crystal; symmetry; case; functional; remark; result; experiment
Zr10Mo10B2C13; P-1, no. 2; near configuration; DFT-HSE06; -; DOS near EF (about ±0.4 eV) 0.368 states/eV per atom; -
CrMnSe4; -; neutral V_{Mn} defect in a sheet, simulation box of 36 atoms; DFT-r2SCAN; -; "DOS near EF (about ±0.4 eV) 0.391 states/eV per atom; spin polarisation near the Fermi level 53.71 %; total magnetic moment per cell 24.92 Bohr magnetons; highest spin moment of any atom 3.273 Bohr magnetons"; -
Ti3Pt; Pm-3n, no. 223; Bi_{Ti} defect, substituted fraction x = 1/24; DFT-r2SCAN; -; DOS near EF (about ±0.4 eV) 1.080 states/eV per atom; -
pyrite-type GeN2; -; (110) face, d_slab = 6.6 Å; WC; doubtful: it includes the strain energy of another functional's geometry; surface energy γ 2.59 J m-2; -
NbCu2; P6/mmm, no. 191; (10-11) face, d_slab = 10.5 Å; WC; -; DOS near EF (about ±0.2 eV) 0.470 states/eV per atom; -
SrZrPI; R3m, no. 160; (11-20) face, d_slab = 6.1 Å; DFT (LDA); -; DOS near EF (about ±0.2 eV) 0.710 states/eV per atom; -
MgLa2GeO6; R-3, no. 148; Au_{Mg} defect, substituted fraction x = 1/7; DFT-HSE06; -; "calculated largest energy gap near the Fermi level 2.780 eV; calculated occupied-unoccupied gap 1.286 eV; total magnetic moment per cell 1 Bohr magnetons; highest spin moment of any atom 0.547 Bohr magnetons"; -
PuOsB4; Cmmm, no. 65; -; optPBE-vdW; not the ground state; magnetization M 0.75 μ_B/atom; -
IrRh3; Pmmm; -; DFT-r2SCAN; -; volume 13.8 Å³ per atom; -
SrCrMn2F8; Cmmm, no. 65; -; HSEsol; not the ground state; highest spin moment of any atom 4.447 Bohr magnetons; -
MnFe2Co; P-6m2; (11-20) surface, 7.3 Å film; DFT-PBEsol; doubtful; work function φ 4.24 eV; -
TaNb2W3C3; P3m1, no. 156; neutral V_{W} defect (site 1 of 3), 36-atom supercell, referenced to the pure elements; PET-OMAD-S (machine-learned potential); -; defect formation energy 3.51 eV; -
3R-TaSe2; -; In_{Ta} defect, with 25% indium; MS2; -; DOS near EF (about ±0.4 eV) 0.364 states/eV per atom; -
SrGaBi; Pnma, no. 62; (010) face, d_slab = 9.7 Å; HISS+SOC; -; EA 3.61 eV; -
La4YAu5; P4/mmm, no. 123; (110) face, d_slab = 5.2 Å; DFT-r2SCAN; -; "nearest-neighbor distance averaged over all atoms 2.981 Å; film thickness measured between the outermost atomic centers 2.841 Å; separation of the closest pair of atoms 2.843 Å"; -
YbFe2Ge2; I4/mmm, no. 139; (100) face, d_slab = 3.9 Å; HISS; doubtful: the result may owe much to the strain of another method's geometry; highest spin moment of any atom 2.639 Bohr magnetons; -
MnCo2Al; P4/mmm; neutral Al vacancy, 32-atom cell; r²SCAN+rVV10; -; "DOS near EF (about ±0.4 eV) 0.561 states/eV per atom; spin polarisation near the Fermi level 2.60 %; total magnetic moment per cell 43.49 Bohr magnetons; highest spin moment of any atom 3.212 Bohr magnetons"; -
chalcopyrite AgAlSe2; -; Ti_{Al} defect, substituted fraction x = 1/10; DD-r²SCANH; doubtful; calculated largest energy gap near the Fermi level 2.371 eV; undoped AgAlSe2 (I-42d): band gap = 2.7 eV (powder, diffuse reflectance)
Ta5VC3; P3m1, no. 156; neutral v_{V} defect, simulation box of 36 atoms; OFR2; -; DOS near EF (about ±0.4 eV) 0.384 states/eV per atom; -
Ba4Bi2S; C2/m, no. 12; (110) face, d_slab = 8.9 Å; HISS+SOC; -; calculated VBM–CBM gap 0.88 eV; -
AuAg; P-6m2, no. 187; (11-20) face, d_slab = 4.3 Å; DFT-PBEsol; -; work function φ 5.00 eV; -
Sc3CrS6; R-3; -; HSEsol; -; "calculated largest energy gap near the Fermi level 1.568 eV; calculated occupied-unoccupied gap 1.568 eV; highest spin moment of any atom 2.962 Bohr magnetons"; -
Pd3Ag4; Immm, no. 71; -; DFT-PBEsol; -; calculated VBM–CBM gap 0.00 eV; -
Zr2N2O; I4/mmm, no. 139; (100) face, d_slab = 6.0 Å; DFT (LDA); -; EA 2.72 eV; -